Simulation summary

1. dinickel silicide (P$\bar{6}$2m): AM05 electronic density of states near the Fermi level (within about 0.2 eV) 0.359 states/eV per atom
2. TaW2N3 (R32): LDA electronic density of states near the Fermi level (within about 0.2 eV) 0.428 states/eV per atom
3. ScZn2 (P-3m1): WC electronic density of states near the Fermi level (within about 0.2 eV) 0.569 states/eV per atom
4. In2Se (P-3m1), -1.5% biaxial strain in the (11-20) plane: PBEsol electronic density of states near the Fermi level (within about 0.2 eV) 0.314 states/eV per atom, mean Fermi speed 9.112 10⁵ m/s, strain energy per atom 2.930 meV per atom, average in-plane stress (σ$_{xx}$ + σ$_{yy}$)/2 (tensile > 0) -1.208 GPa
5. AlGa$_2$Y$_4$ (R$\bar{3}$m): PBEsol electronic density of states near the Fermi level (within about 0.2 eV) 0.880 states/eV per atom, Hill shear modulus 20.61 GPa, isotropic Young's modulus in the Voigt–Reuss–Hill (VRH) scheme 55.32 GPa, elastic constant C$_{11}$ 92.77 GPa, elastic constant C$_{12}$ 55.29 GPa, elastic constant C$_{13}$ 30.50 GPa
6. Al$_2$AsGa$_2$N$_3$ (P3m1), (0001) in-plane biaxial strain of +3%: HSE06 electronic density of states near the Fermi level (within about 0.2 eV) 0.056 states/eV per atom, strain energy per atom 20.84 meV per atom, average in-plane stress (σ$_{xx}$ + σ$_{yy}$)/2 (tensile > 0) 7.878 GPa
7. GaZr (P4/mmm): PBEsol electronic density of states near the Fermi level (within about 0.2 eV) 0.654 states/eV per atom, mean Fermi speed 5.568 10⁵ m/s, directionally averaged bare plasma frequency 5.938 eV, free-carrier plasma energy in the ab plane 6.421 eV, c-axis unscreened plasma energy 4.828 eV, directionally averaged resistivity–mean free path product 9.133 10⁻¹⁶ Ω m²
8. HfTiMnNi (P4mm): r2SCAN electronic density of states near the Fermi level (within about 0.2 eV) 0.653 states/eV per atom, mean Fermi speed 3.484 10⁵ m/s
9. AgAlAu$_2$ (P6$_3$/mmc): r2SCAN+SOC electronic density of states near the Fermi level (within about 0.2 eV) 0.327 states/eV per atom
10. GeHf$_2$ (I4/mcm), -0.5% uniaxial strain parallel to [110]: r2SCAN+SOC electronic density of states near the Fermi level (within about 0.2 eV) 0.331 states/eV per atom, strain energy per atom 0.336 meV per atom, uniaxial stress (tension positive) -1.139 GPa
11. Al$_3$Y (Pm$\bar{3}$m), fixed Mg$_3$Y cell: HSE06 electronic density of states near the Fermi level (within about 0.2 eV) 0.577 states/eV per atom
12. CGa$_2$NTi$_4$ (P$\bar{3}$m1): optB88-vdW (remark: doubtful: the average over energy may be far from the value at the Fermi level itself, and can even change the other way) electronic density of states near the Fermi level (within about 0.2 eV) 0.429 states/eV per atom
13. Ge$_2$La$_2$ScZr (Immm), at 8 gigapascals: HSE06 electronic density of states near the Fermi level (within about 0.2 eV) 0.870 states/eV per atom
14. GaY (Cmcm), fixed YSi cell: PBEsol electronic density of states near the Fermi level (within about 0.2 eV) 0.808 states/eV per atom, mean Fermi speed 3.079 10⁵ m/s
15. In$_2$LaPd$_4$ (I4/mmm): AM05 electronic density of states near the Fermi level (within about 0.2 eV) 0.465 states/eV per atom
16. CaCo2O6 (P-31m), +2.25% uniaxial strain along [11-20]: optB86b-vdW electronic density of states near the Fermi level (within about 0.2 eV) 0.546 states/eV per atom, spin polarisation near the Fermi level -92.10 %, highest spin magnetic moment among all atomic sites 1.077 μB
17. CNVW$_3$ (Imm2): PBEsol electronic density of states near the Fermi level (within about 0.2 eV) 0.407 states/eV per atom, Hill shear modulus 184.4 GPa, isotropic Young's modulus in the Voigt–Reuss–Hill (VRH) scheme 465.1 GPa, Poisson's ratio from the Hill-averaged bulk and shear moduli 0.261, longitudinal sound velocity v$_l$ (polycrystalline) 6.170 km s⁻¹, transverse sound velocity v$_t$ of the polycrystalline aggregate 3.508 km s⁻¹
18. strontium disilicide (P6$_3$mc), fixed BaSi$_2$ cell: r2SCAN+D3(BJ) electronic density of states near the Fermi level (within about 0.2 eV) 0.129 states/eV per atom
19. metallic rhodium (P6$_3$/mmc), (0001) in-plane biaxial strain of +1%: PBEsol electronic density of states near the Fermi level (within about 0.2 eV) 1.494 states/eV per atom, mean Fermi speed 4.072 10⁵ m/s, directionally averaged bare plasma frequency 8.059 eV, free-carrier plasma energy in the ab plane 8.010 eV, c-axis unscreened plasma energy 8.155 eV, directionally averaged resistivity–mean free path product 4.012 10⁻¹⁶ Ω m²; vs experiment: Rh (Fm-3m): product of resistivity and mean free path = 4.5 10⁻¹⁶ Ω m² (film, by Fuchs' model, Fuchs-Sondheimer fit of resistivity against thickness); unstrained Rh (Fm-3m): plasma energy = 5.19 eV (from infrared Drude fit, optical), plasma energy = 4.16 eV (from infrared Drude fit, optical)
20. MoPtRhTa (Pmmm): PBEsol electronic density of states near the Fermi level (within about 0.2 eV) 0.528 states/eV per atom, mean Fermi speed 5.935 10⁵ m/s, Hill shear modulus 148.9 GPa, isotropic Young's modulus in the Voigt–Reuss–Hill (VRH) scheme 380.4 GPa, Poisson's ratio from the Hill-averaged bulk and shear moduli 0.278, longitudinal sound velocity v$_l$ (polycrystalline) 5.525 km s⁻¹
21. HfZr2 (P-6m2): LDA electronic density of states near the Fermi level (within about 0.2 eV) 1.080 states/eV per atom, mean Fermi speed 3.044 10⁵ m/s
22. SrAg2Ga (R-3m), -1.6% uniaxial strain along [1-100]: OFR2 electronic density of states near the Fermi level (within about 0.2 eV) 0.489 states/eV per atom, mean Fermi speed 6.863 10⁵ m/s
23. AuIn$_2$Pd (P4/mmm): vdW-DF-cx electronic density of states near the Fermi level (within about 0.2 eV) 0.295 states/eV per atom, mean Fermi speed 9.408 10⁵ m/s
24. gamma-TiCu (P4/nmm), +1.2% biaxial strain in the (100) plane: WC electronic density of states near the Fermi level (within about 0.2 eV) 0.628 states/eV per atom, mean Fermi speed 3.834 10⁵ m/s